DFT results

Crystal & Theory & Volume [Å³/atom] & expt. \\
\hline
c-BP & PET-MAD-S 1.6 (machine-learned potential) & 11.7 & volume 11.77 Å³/atom (diffraction) \\